DFT (LDA) run on rock-salt strontia [Fm-3m, #225], +1.6% (001) biaxial strain, out-of-plane dimension fixed (remark: without LO-TO splitting) finished: highest zone-center phonon frequency = 226 cm⁻¹ [experiment: unstrained SrO (Fm-3m): highest zone-centre phonon = 224 cm⁻¹]
SOGGA run on B2 AuMg [Pm-3m], +0.75% biaxial strain in the (001) plane (remark: without LO-TO splitting) finished: highest zone-center phonon frequency = 214 cm⁻¹
r2SCAN+D3(BJ) run on ScHBrI [P63mc, #186], at the lattice parameters of YHBrI (remark: without LO-TO splitting) finished: highest zone-center phonon frequency = 900 cm⁻¹
DFT-PBEsol run on Ba2ZrTiN4 [P4mm], +1.2% biaxial strain in the (001) plane (remark: without LO-TO splitting) finished: highest zone-center phonon frequency = 774 cm⁻¹
PET-MAD-S 1.6 (machine-learned potential) run on molybdenum niobium nitride (MoNb4N5) [P-6m2, #187] (remark: without LO-TO splitting) finished: highest zone-center phonon frequency = 682 cm⁻¹
DFT-HSE06 run on scandium aluminum silicide (Sc3AlSi2) [Immm, #71], shear strain of +2.25% between the [100] and [010] directions (remark: without LO-TO splitting) finished: highest zone-center phonon frequency = 386 cm⁻¹
DFT-PBEsol run on dititanium nitride [P-3m1, #164] (remark: without LO-TO splitting) finished: highest zone-center phonon frequency = 593 cm⁻¹
MEAM (force field) run on NiCu2 [I4/mmm] (remark: without LO-TO splitting) finished: highest zone-center phonon frequency = 242 cm⁻¹
DFT-r2SCAN run on Cd2Zn2S3Te [P3m1, #156] (remark: without LO-TO splitting) finished: highest zone-center phonon frequency = 323 cm⁻¹
r2SCAN+D3(BJ) run on Zr2S2SeTe [P3m1, #156] (remark: without LO-TO splitting) finished: highest zone-center phonon frequency = 322 cm⁻¹
SevenNet-0+D3(BJ) (machine-learned potential) run on sodium niobium sulfide (NaNbS3) [R-3, #148] (remark: without LO-TO splitting) finished: highest zone-center phonon frequency = 410 cm⁻¹
PET-OMAD-S+D3(BJ) (machine-learned potential) run on H4SnP2F2 [C2/m, #12], (001) in-plane biaxial strain of -3% (remark: without LO-TO splitting) finished: highest zone-center phonon frequency = 2411 cm⁻¹